According to CAM-B3LYP, arsenic on the phosphorus site (As$_{P}$) in Ca$_{3}$BPO$_{3}$ (P6$_{3}$/mmc) (1 in 6) has a calculated widest DOS gap near the Fermi level E$_{F}$ of 5.936 eV and a calculated gap between the highest occupied and lowest unoccupied levels of 5.936 eV.
At the HSE06 level, FeCuO$_{3}$ (iron copper oxide) (R$\bar{3}$) (remark: not the ground state) shows a calculated widest DOS gap near the Fermi level E$_{F}$ of 0.353 eV, a calculated gap between the highest occupied and lowest unoccupied levels of 0.353 eV and a largest single-site spin moment (m$_{max}$) of 1.373 μ_B.
According to HSE06, Cd3AsI3 (Pm) has a calculated widest DOS gap near the Fermi level E$_{F}$ of 1.790 eV and a calculated gap between the highest occupied and lowest unoccupied levels of 1.790 eV.
According to DSH, ScInCrF$_{6}$ (scandium indium chromium fluoride) (C2) has a calculated widest DOS gap near the Fermi level E$_{F}$ of 6.751 eV, a calculated gap between the highest occupied and lowest unoccupied levels of 6.751 eV and a largest single-site spin moment (m$_{max}$) of 3.414 μ_B.
According to HSE06, the neutral oxygen self-interstitial (O$_{i}$) in iron vanadate-IV (24-atom cell) (remark: not the ground state; doubtful: the cell isn't fully relaxed) has a calculated widest DOS gap near the Fermi level E$_{F}$ of 2.495 eV, a calculated gap between the highest occupied and lowest unoccupied levels of 2.495 eV, a net magnetic moment of the simulation cell (spin only) of 20 μ_B and a largest single-site spin moment (m$_{max}$) of 4.082 μ_B. In the lab, undoped FeVO4 (P-1) shows an optical gap of 2.1 eV.
At the r²SCANh level, neutral antisite silicon on the vanadium sublattice (Si$_{V}$) in VMgSiO$_{5}$ (Cc) (32-atom cell) (remark: doubtful) shows a calculated widest DOS gap near the Fermi level E$_{F}$ of 2.238 eV.
According to HSE06, SrYCuS$_{3}$ (strontium yttrium copper sulfide) (Cmcm) has a calculated widest DOS gap near the Fermi level E$_{F}$ of 2.258 eV and a calculated gap between the highest occupied and lowest unoccupied levels of 2.258 eV.
According to DD-PBE0, Zn3V2O8 (Cmce) has a calculated widest DOS gap near the Fermi level E$_{F}$ of 4.752 eV and a calculated gap between the highest occupied and lowest unoccupied levels of 4.752 eV. As measured, Zn3V2O8 (Cmce) has a band gap of 2.96 eV (powder, UV-vis absorption edge with integrating sphere).
According to HSE06, Na$_{2}$PbMnCl$_{6}$ (sodium lead manganese chloride) (R3) has a calculated widest DOS gap near the Fermi level E$_{F}$ of 4.521 eV, a calculated gap between the highest occupied and lowest unoccupied levels of 4.521 eV and a largest single-site spin moment (m$_{max}$) of 4.630 μ_B.
According to HSE06, Ag substituting for Ta in NiTa2O6 (P42/mnm) (12.5% Ag) has a calculated widest DOS gap near the Fermi level E$_{F}$ of 1.409 eV, a calculated gap between the highest occupied and lowest unoccupied levels of 1.031 eV, a net magnetic moment of the simulation cell (spin only) of 8 μ_B and a largest single-site spin moment (m$_{max}$) of 1.762 μ_B.
According to r²SCAN+rVV10, beryllium on the oxygen site (Be$_{O}$) in tetragonal barium peroxide (1 in 32) has a calculated widest DOS gap near the Fermi level E$_{F}$ of 1.381 eV and a calculated gap between the highest occupied and lowest unoccupied levels of 1.146 eV.
At the HSE06+D3(BJ) level, Y$_{2}$H$_{2}$ClI$_{3}$ (P3m1) shows a calculated widest DOS gap near the Fermi level E$_{F}$ of 3.927 eV and a calculated gap between the highest occupied and lowest unoccupied levels of 3.927 eV.